rSCAN gives trigonal Mg<sub>2</sub>N<sub>2</sub>Sr (P-3m1) a computed smallest direct gap of 2.247 eV.

HSE06 hybrid DFT predicts that the (001) surface of TiGe2O6 (C2) (5.9 Å film) has a computed smallest direct gap of 4.501 eV.

In the lab, bulk BaSe (NaCl type, Fm-3m) shows a smallest direct gap of 3.66 eV (single crystal, 2 K, direct gap at X point). r2SCAN meta-GGA gives the (110) surface of NaCl-type barium selenide (film 14.1 angstroms in thickness) a computed smallest direct gap of 2.197 eV.

As measured, bulk ZnO (P63mc) has a band gap of 3.2 eV (300 K). HSE06@PBE gives the (110) surface of body-centered tetragonal zinc oxide (film 5.9 angstroms in thickness) a computed smallest direct gap of 3.248 eV.

PBE0@PBE predicts that the (311) surface of cubic strontium fluoride (film 10.4 angstroms in thickness) has a computed smallest direct gap of 8.155 eV.

r2SCAN meta-GGA predicts that the (001) surface of orthorhombic barium germanate (film 12.8 angstroms in thickness) has a computed smallest direct gap of 4.176 eV.

HSE06@PBE predicts that the (110) surface of tetragonal Mg<sub>2</sub>SSe (P4/mmm) (film 13.3 angstroms in thickness) has a computed smallest direct gap of 3.244 eV.

In experiments on YNbO4 (monoclinic fergusonite, C2/c), the band gap is 4.55 eV (powder, UV-vis diffuse reflectance). DFT-LDA gives monoclinic yttrium niobate (YNbO<sub>4</sub>) (P2/c) a computed smallest direct gap of 3.642 eV.

PW91 gives the (010) surface of LaBa2TaO6 (C2/m) (12.1 Å film) a computed smallest direct gap of 2.765 eV.

Experiment gives SiO2 (P42/mnm) an optical gap of 8.75 eV (single crystal, 290 K, optical absorption threshold). r2SCAN meta-GGA predicts that orthorhombic tridymite (silica) (C222<sub>1</sub>) has a computed smallest direct gap of 6.334 eV.

DFT (PBEsol) predicts that the (100) surface of monoclinic AlN<sub>3</sub>Sc<sub>2</sub> (C2/m) (film 13.8 angstroms in thickness) has a computed smallest direct gap of 0.631 eV.

Measurements on bulk GeO2 (rutile, P42/mnm) find a band gap of 4.68 eV (10 K, optical absorption). DFT (PBEsol) predicts that the (100) surface of rutile germanium dioxide (film 11.1 angstroms in thickness) has a computed smallest direct gap of 2.076 eV.

In the lab, bulk CuGaS2 (I-42d) shows a band gap of 2.43 eV. revPBE gives the (110) surface of chalcopyrite copper gallium sulfide (film 5.7 angstroms in thickness) a computed smallest direct gap of 1.389 eV.

PBE+D3 gives the (100) surface of orthorhombic SeTe<sub>4</sub>Zn<sub>5</sub> (Imm2) (film 8.5 angstroms in thickness) a computed smallest direct gap of 2.241 eV.

Measurements on GaP0.8As0.2 (alloy, F-43m) find a smallest direct gap of 2.44 eV (polycrystal, 1e+17 carriers per cm³, 300 K, electroreflectance). HSE06@PBE gives orthorhombic AsGa<sub>5</sub>P<sub>4</sub> (Imm2) a computed smallest direct gap of 2.074 eV.

When ZnGeN2 (Pna21) is measured, the band gap is 3.2 eV. DFT (PBE) predicts that ZnGeN2 (R-3m) has a computed smallest direct gap of 0.947 eV.